Q: What does GGA-PBEsol give for Hf4N3 (space group I4/mmm) (-0.75% uniaxial strain along [001])?
A: The mean atomic volume is 12.9 Å^3/atom.

Q: What does GGA-PBE give for Cs₃KAg₂Sb₂ (space group No. 6) (-3% biaxial strain in the (001) plane)?
A: The mean atomic volume is 41.1 Å^3/atom.

Task: estimate the r²SCAN result for H3Cu2O3Cl (space group R-3m) (+1.6% biaxial strain in the (10-10) plane) (remark: doubtful: the cell's symmetry or starting geometry may have kept it from a lower structure).
Answer: mean atomic volume 10.6 Å^3/atom
Measurements on unstrained H3Cu2O3Cl (R-3m) find a volume of 10.50 Å³/atom (diffraction).

Task: estimate the PBE+D3(BJ) result for Sb₂S₂Te (space group No. 139).
Answer: mean atomic volume 25.2 Å^3/atom

Task: estimate the GGA-PBEsol result for h-scandium mononitride (started as wurtzite).
Answer: mean atomic volume 13.1 Å^3/atom
In experiments on ScN (Fm-3m), the volume is 10.94 Å³/atom (diffraction).

Q: What does GGA-PBEsol give for In₄B₂As₃Sb₃ (space group No. 5)?
A: The mean atomic volume is 24.6 Å^3/atom.

Task: estimate the r²SCAN result for InGa₂N₃ (space group No. 156).
Answer: mean atomic volume 12.7 Å^3/atom

Task: estimate the GGA-PBEsol result for SnSi4Ge5 (space group Cm) (+1.6% uniaxial strain along [001]).
Answer: mean atomic volume 22.9 Å^3/atom